Computed values

CoTeI (P21/m) | rMGGAC | calculated energy band gap 0.79 eV
ZnIn2GeO6 (R3) | DFT (PBEsol) | cell parameter a 5.287 angstrom | c lattice constant 13.93 angstrom | volumetric mass density 6.853 g/cm3 | mean nearest-neighbor separation 1.972 angstrom
Zr2W3TiC6 (P4mm) | DFT (r2SCAN) | density of states N(E) averaged over approximately E$_{F}$ ± 0.4 eV 0.368 states/eV per atom
PbNaSb (P6$_{3}$mc, #186) | PET-OMAD-S (machine-learned potential) | lowest optical-branch frequency at the BZ center (negative for an imaginary mode) 39.62 cm-1
SnHgCu$_{2}$S$_{2}$Se$_{2}$ (P1, #1), at 1 GPa | DFT (PBEsol) | R(589 nm) 33.34 % | refractive index at a wavelength of 589 nm 3.174 | absorption index k at 589 nm 1.274 | refractive index at a wavelength of 193 nm 1.980 | absorption index k at 193 nm 1.861
Sc4PtNi2Ga (R-3m) | MACE-MPA-0 (machine-learned potential) | average volume per atom 17.2 Å3/atom
HfSnK$_{2}$Se$_{4}$ (Imma, #74) | DFT (r2SCAN) (remark: doubtful) | CBM effective mass 0.58 m_e
Cu$_{2}$NiCo$_{3}$ (P4mm, #99) | EAM (force field) | C$_{44}$ 93.71 GPa | ν (Hill average) 0.315 | longitudinal sound velocity v$_{l}$ (polycrystalline) 5.123 km s⁻¹ | transverse wave speed c$_{T}$ in a polycrystalline solid 2.662 km s⁻¹ | elastic-constant Debye temperature T$_{D}$ 394.7 K
PbCO3 (Pmmn), at 4 GPa | DFT (LDA) | average volume per atom 11.0 Å3/atom [experiment: PbCO3 (Pnma) at ambient pressure: volume = 13.54 Å³/atom (diffraction)]
Ca2BiInS5 (Cmc21), at 6 GPa | DFT (r2SCAN) | average volume per atom 21.5 Å3/atom
CoRh$_{3}$Ru$_{4}$ (Pm, #6), -0.8% (001) biaxial strain | DFT (r2SCAN) | magnetic moment 0.31 Bohr magnetons per atom
Pd$_{4}$Sr$_{2}$As$_{3}$ (I-4m2, #119), at 2 GPa | mBEEF | density of states N(E) averaged over approximately E$_{F}$ ± 0.2 eV 0.357 states/eV per atom
CdZnNi$_{2}$Mg$_{4}$Ba$_{2}$ (P4mm, #99) | r²SCAN+rVV10 | formation energy per atom -0.03 eV/atom
PbCoNi$_{2}$ (F-43m, #216) | DFT (r2SCAN) | magnetic moment 0.58 Bohr magnetons per atom
C6Cl4O2 (P21/c), at 4.5 GPa | HSE06+D3(BJ) | lowest optical-branch frequency at the BZ center (negative for an imaginary mode) 34.27 cm-1
RhCo$_{4}$Ir$_{3}$ (P4mm, #99), at 6 GPa | HLE17 | magnetic moment 1.13 Bohr magnetons per atom